Simulation summary

1. fergusonite YTaO4 in #15, substitutional tin on the yttrium site, 1 of 4 replaced: HSE06 (remark: doubtful: a missing or small moment may come from starting with too little spin, or none) calculated widest DOS gap near the Fermi level EF 2.982 eV, calculated electronic gap between occupied and empty levels 0.000 eV, total spin moment ms of the cell 0.000 μ_B, largest atomic spin magnetic moment 0.000 μ_B; vs measured: undoped YTaO4 (C2/c): optical gap = 5.0 eV (single crystal, absorption edge from Tauc plots of polarized transmittance)
2. CsLaPbF6 in #143, neutral hydrogen at an interstitial site, 27-atom host supercell: PBEsol calculated widest DOS gap near the Fermi level EF 3.746 eV, calculated electronic gap between occupied and empty levels 0.451 eV